Compound, Symmetry, Case, Theory, Remark, Result, expt.
monoclinic benzene (C₆H₆), -, external pressure of 1 GPa, PET-OMAD-S+D3(BJ) (machine-learned potential), -, mean atomic volume 8 Å³/atom, "C6H6 (P21/c) at ambient pressure: volume 8.51 Å³/atom (296 K, diffraction)"
Mg4SSe2Te, C2, -, N12, -, median optical transition energy 5.958 eV; energy per atom referenced to the I-42m atomic arrangement 6.065 meV per atom, -
LuCoGa₅, P4/mmm, uniaxially strained by +0.8% along [110], r2SCAN meta-GGA, -, average Poisson strain -0.209 %, -
Ta₂CoIrGe₂, Pmc2₁, "(100) plane strained biaxially by +2.4%, remaining dimensions unchanged", r2SCAN meta-GGA, "doubtful: the average over energy may be far from the value at the Fermi level itself, and can even change the other way", density of states N(E) averaged over approximately E_F ± 0.4 eV 0.409 states/eV per atom, -
ZrRuSi, P-62m, -, LAK, -, index of refraction at 193 nm 1.720; imaginary refractive index (193 nm) 1.831, -
CuAlSnSe4, Imma, -, HSE06 hybrid DFT, -, theoretical E_g^dir 0.938 eV, -
MgCd5ZnTe7, R3m, +1% uniaxial strain along [11-20], r2SCAN meta-GGA, -, mean atomic volume 34 Å³/atom, -
KBe₄As₃, P4/mmm, -, r2SCANh, -, theoretical band gap E_g 1.2 eV, -
AgPd₇Al₈, Cm, -, r2SCAN meta-GGA, -, density of states N(E) averaged over approximately E_F ± 0.4 eV 0.354 states/eV per atom, -
InMnGaBr6, P312, -, DFT-LDA, -, formation energy -0.9 eV atom⁻¹, -
HfGeSeTe₃, Cmc2₁, -, r2SCAN+D3(BJ), -, mean atomic volume 29 Å³/atom, -
ScCuP₂Se₆, P-31c, -, rev-vdW-DF2, -, hole effective mass (harmonic mean over directions) 1.027 m0, -